Calculated properties

Ca3Mg5Pd2 (P4/mbm) by DFT (r2SCAN) => volume 24.5 Å^3/atom
LiSnP (R3m) by DFT (r2SCAN) => volume 24.3 Å^3/atom
LuTi2O5Cl (Cm) by DFT (r2SCAN) => volume 13.2 Å^3/atom
BiSBr (P3m1) by r2SCAN+D4 => volume 30.2 Å^3/atom; vs experimental value: BiSBr (Pnma): volume 26.00 Å³/atom (diffraction)
Y2C2H3 (C2/m) by DFT (r2SCAN) => volume 10.9 Å^3/atom
Br5 Cl1 Ge1 (P1) by rev-vdW-DF2 => volume 33.8 Å^3/atom
Ti2PoO6 (P-31m) by hybrid DFT (HSE06) => volume 11.8 Å^3/atom
Ga1 N1 O1 Zn1 (P3m1) by r2SCAN+rVV10 => volume 11.5 Å^3/atom
AgAlGeSe4 (I-4) by r2SCAN+rVV10 => volume 24.8 Å^3/atom
I1 La2 Ni2 (P-6m2) by DFT (r2SCAN) => volume 26.1 Å^3/atom
Hf1 Li1 Pd2 (Fm-3m) by DFT (r2SCAN) => volume 16.0 Å^3/atom
B2 C1 La1 Ni2 (I4/mmm) by DFT (PBEsol) => volume 11.4 Å^3/atom
K2 Nb1 O6 Ta1 (R3m) by hybrid DFT (HSE06) => volume 12.8 Å^3/atom
As2 Ca1 Zn2 (P-3m1) by r2SCAN+rVV10 => volume 20.5 Å^3/atom; vs experimental value: volume 21.03 Å³/atom (diffraction)
Na2 Te2 (Pbam) by r2SCAN+rVV10 => volume 28.2 Å^3/atom
As2 Ba2 O7 (C2) by DFT (r2SCAN) => volume 18.4 Å^3/atom
Li2Ge2O5 (C2/m) by DFT (r2SCAN) => volume 9.5 Å^3/atom
Br4 Ge1 Li2 (Fmm2) by DFT (r2SCAN) => volume 25.3 Å^3/atom
F6 Hf1 Na2 (P21/c) by DFT (r2SCAN) => volume 13.2 Å^3/atom
I2 O5 (Pbcn) by r2SCAN+D4 => volume 15.2 Å^3/atom
K4 Li1 Nb3 O10 (Cm) by DFT (r2SCAN) => volume 16.7 Å^3/atom
Ra1 Sb1 Sr1 (P4/nmm) by r2SCAN+rVV10 => volume 42.1 Å^3/atom
LaYTe (I4/mmm) by DFT (PBE) => volume 29.2 Å^3/atom
B1 P1 S4 (I222) by r2SCAN+D4 => volume 21.9 Å^3/atom; vs experimental value: volume 22.15 Å³/atom (diffraction)